Crystal	Symmetry	Case	Functional	Result	lab value
shandite Ni₃Sn₂S₂	-	pressure: 5 GPa	PBEsol	lattice parameter a 5.313 Å; unit cell dimension c 12.91 Å; D_calc 7.538 g/cc; average distance from each atom to its closest neighbor 2.298 Å; minimum first-shell distance around Ni 2.157 Å; longest center-to-vertex distance in the Ni coordination polyhedron 2.157 Å	Ni3Sn2S2 (R-3m) at ambient pressure: a = 5.459, c = 13.169 Å (diffraction); Ni3Sn2S2 (rhombohedral, R-3m) at ambient pressure: density 6.97 g/cm³ (calculated from X-ray cell)
ScCuS₂	P3m1	uniaxial [0001] strain of +0.8%	PBEsol	lattice parameter a 3.694 Å; unit cell dimension c 5.964 Å; D_calc 4.066 g/cc; average distance from each atom to its closest neighbor 2.328 Å; minimum first-shell distance around S 2.252 Å; longest center-to-vertex distance in the S coordination polyhedron 2.529 Å	unstrained ScCuS2 (trigonal, P3m1): a = 3.729, c = 6.099 Å
GeSi₃	P-4m2	(110) in-plane biaxial strain of +2.4%	r²SCAN	lattice parameter a 3.898 Å; unit cell dimension c 5.618 Å; D_calc 3.055 g/cc; average distance from each atom to its closest neighbor 2.394 Å; minimum first-shell distance around Ge 2.419 Å; longest center-to-vertex distance in the Ge coordination polyhedron 2.419 Å	-
BeZnS₂	P3m1	uniaxial [0001] strain of +2%	PBEsol	lattice parameter a 3.578 Å; unit cell dimension c 6.074 Å; D_calc 3.415 g/cc; average distance from each atom to its closest neighbor 2.169 Å; minimum first-shell distance around Zn 2.278 Å; longest center-to-vertex distance in the Zn coordination polyhedron 2.326 Å	-